Within r²SCAN, cubic germanium selenide is found to have a magnetic moment of 0.0 μB/atom. Within r2SCAN+rVV10, zinc beryllium selenide (Zn$_{3}$BeSe$_{4}$) (No. 121) is found to have a shear modulus of 35 GPa and a modulus of elasticity of 90 GPa. iron oxide (Fe$_{32}$O$_{35}$) (No. 1) was studied in r2SCAN+U, where its magnetic moment equals 0.0 μB/atom. Within r²SCAN, lithium oxybromide (No. 194) is found to have a ΔE$_{f}$ of -1.8 eV atom⁻¹. Within r²SCAN, strontium aluminum nitride (Sr$_{3}$Al$_{2}$N$_{4}$) (No. 52) is found to have a B$_{0}$ of 94 GPa. chalcopyrite zinc tin arsenide was studied in r2SCAN+rVV10, where its magnetic moment equals 0.0 μB/atom. Nb6Fe7 (R-3m) was studied in GGA-PBEsol, where its B$_{0}$ equals 220 GPa. Within r²SCAN, RuNbSb half-Heusler is found to have a relative energy of the PbFCl-type structure of 306 meV/atom. Within HSE, ZnCu$_{2}$GeTeS$_{3}$ (No. 1) is found to have a computed band-gap energy of 1.5 eV. cesium sodium aluminum fluoride (Cs$_{2}$NaAl$_{3}$F$_{12}$) (No. 166) was studied in r²SCAN, where its magnetic moment equals 0.0 μB/atom. Within SCAN, aluminum tetraoxycarbide (No. 36) is found to have a magnetic moment of 0.0 μB/atom. Within r²SCAN, MnFe$_{4}$Ga intermetallic (No. 164) is found to have a ρ$_{calc}$ of 7.86 g/cc, an E$_{compound}$ − E$_{competing}$ phases of 42 meV/atom, an E$_{coh}$ per atom of 4.18 eV atom⁻¹ and an electronic DOS g(E$_{F}$) of 0.62 per eV per atom. Mg$_{3}$Ni intermetallic (No. 136) was studied in r²SCAN, where its computed band-gap energy equals 0.0 eV. SnGeO$_{4}$ (No. 113) was studied in r²SCAN, where its B$_{0}$ equals 224 GPa. barium bismuth oxide (Ba$_{8}$Bi$_{4}$O$_{17}$) (No. 8) was studied in evGW0, where its computed band-gap energy equals 2.5 eV. Within r²SCAN, the (111) surface of Dy4CoCd (F-43m) (no spin) is found to have a specific surface energy of 1.1 J m-2. Within G0W0 with spin-orbit coupling, indium gallium aluminum oxide (InGa$_{2}$AlO$_{6}$) (No. 2) is found to have a computed band-gap energy of 4.9 eV. mercury cadmium telluride (Hg$_{2}$CdTe$_{3}$) (No. 9) was studied in r2SCAN+rVV10, where its average volume per atom equals 35 Å³ per atom. Within the RPA on formation and cohesion (on r2SCAN's orbitals), P$_{4}$O$_{7}$Se (No. 2) is found to have a cohesive energy E$_{coh}$ from ACFDT-RPA of 4.39 eV atom⁻¹ and a formation energy from exact exchange plus RPA correlation (EXX+RPA) of -1.65 eV atom⁻¹. Within r²SCAN, Co$_{2}$AsO$_{4}$Cl (No. 129) is found to have a ρ$_{calc}$ of 4.87 g/cc, an E$_{compound}$ − E$_{competing}$ phases of 55 meV/atom and an E$_{coh}$ per atom of 4.31 eV atom⁻¹. Within AFQMC on cohesion (with the RPA's size correction), lithium aluminate (No. 122) is found to have a cohesive energy from auxiliary-field quantum Monte Carlo of 5.68 eV atom⁻¹ and a correlation fraction of the cohesive energy (E$_{coh}$^corr/E$_{coh}$) of 29 %. SrCu$_{2}$Cd$_{2}$ intermetallic (No. 12) was studied in r²SCAN, where its average volume per atom equals 22 Å³ per atom. Within r²SCAN, Zr$_{2}$Ni$_{2}$Sn intermetallic (No. 127) is found to have an average volume per atom of 17 Å³ per atom. Experimentally, Zr2Ni2Sn (P4/mbm) has a volume of 17.05 Å³/atom (diffraction). manganese titanium oxide (MnTi$_{2}$O$_{5}$) (No. 63) was studied in r2SCAN+U, where its magnetic moment equals 0.0 μB/atom.